Calculated properties

Crystal & Space group & System & Theory & Remark & Result & experimental value \\
\hline
Ga3Al3P4As2 & P3m1, #156 & - & DFT-PBEsol & - & static permittivity 12.2 & - \\
Rb2AgAsF6 & Fm-3m & - & PET-MAD-S 1.6 (machine-learned potential) & - & energy of formation -2.32 eV/atom & - \\
sodium platinum iodide Na2PtI6 & R-3, #148 & - & PET-OMat-S+D3(BJ) (machine-learned potential) & - & volume 33.4 Å³/atom & - \\
SrAgO2 & C2/m & -1.2% uniaxial strain along [001] & r2SCAN+D3(BJ) & - & lowest optical phonon at the zone centre (negative if imaginary) 55.72 cm⁻¹ & - \\
In3AlAs2Bi2 & Fmm2, #42 & - & PET-OMAD-S (machine-learned potential) & - & volume 31.2 Å³/atom & - \\
RhCo2Al4 intermetallic & R-3m, #166 & - & DFT-PBEsol & - & energy of formation -0.62 eV/atom & - \\
magnesium cadmium tin sulfide MgCdSnS3 & P3m1, #156 & - & r2SCAN+D3(BJ) & - & volume 20.6 Å³/atom & - \\
TaMn4Os intermetallic & F-43m, #216 & - & DFT-PBEsol & - & lowest optical phonon at the zone centre (negative if imaginary) 100.4 cm⁻¹ & - \\
SrCaAu2Al2 intermetallic & P-3m1, #164 & - & hybrid DFT (HSE06) & - & bulk modulus 53 GPa & - \\
Al7As4Sb3 & R3m, #160 & - & PET-OMat-S+D3(BJ) (machine-learned potential) & - & elastic constant C44 29.37 GPa; Poisson's ratio (Hill average) 0.278; Vickers hardness (empirical estimate) 4.953 GPa; longitudinal speed of sound in a polycrystal 5.171 km/s; transverse speed of sound in a polycrystal 2.869 km/s; elastic Debye temperature 323.6 K & - \\
c-Zr3N4 & I-43d & - & DFT-PBEsol & - & volume 10.8 Å³/atom & volume = 10.94 Å³/atom (diffraction) \\
cesium aluminum hydride Cs2AlH5 & P4/mmm, #123 & - & SevenNet-0 (machine-learned potential) & - & volume 21.0 Å³/atom & - \\
ScAuZnIn intermetallic & F-43m, #216 & - & DFT-PBEsol & - & energy of formation -0.49 eV/atom & - \\
radium palladium oxide RaPdO3 & P6_3mc, #186 & - & DFT (r2SCAN) & - & calculated band gap 1.83 eV & - \\
Mn3HgS2Te2 & R3m, #160 & on the lattice of HgZn3S2Te2 & DFT (r2SCAN) & - & net moment 1.86 μB/atom & - \\
NiAg2In & I4/mmm & on the lattice of AuAg2In & r2SCAN+rVV10 & - & net moment 0.00 μB/atom & - \\
SnTe3 & P4/mmm & - & vdW-DF3-opt1 & without LO-TO splitting & top optical phonon 147 cm-1 & - \\
silver scandium indium telluride Ag3ScIn2Te6 & C2, #5 & - & DFT (r2SCAN) & - & hole mass (harmonic mean over directions) 0.452 m_e & - \\
GaInPSb & Pmm2, #25 & +3% uniaxial strain along [100], other dimensions held & SCAN0 & - & calculated smallest direct gap 1.325 eV & - \\
rhodium aluminum gallium silicide Rh4AlGaSi4 & C2/m, #12 & - & PET-MAD-S 1.6 (machine-learned potential) & - & energy of formation -0.68 eV/atom & - \\
lonsdaleite (carbon) & P6_3/mmc, #194 & - & PET-OMAD-S (machine-learned potential) & - & shear modulus (Hill average) 491.3 GPa; Young's modulus (Hill average) 1067 GPa; elastic constant C11 1122 GPa; elastic constant C12 133.4 GPa; elastic constant C13 18.92 GPa; elastic constant C33 1277 GPa & C (diamond, Fd-3m): shear modulus = 535.7 GPa, Young's modulus = 1143 GPa (CVD) \\
tungsten ruthenium silicide WRu2Si & P4/mmm, #123 & - & DFT-PBEsol & - & elastic Debye temperature 483.1 K & - \\
Pt3Hg2 & P-3m1 & - & DFT-PBEsol & - & energy of formation 0.08 eV/atom & - \\
Co2CaSiSb & I4mm, #107 & +2.4% biaxial strain in the (001) plane & MACE-MPA-0 (machine-learned potential) & without LO-TO splitting & top optical phonon 318 cm-1 & - \\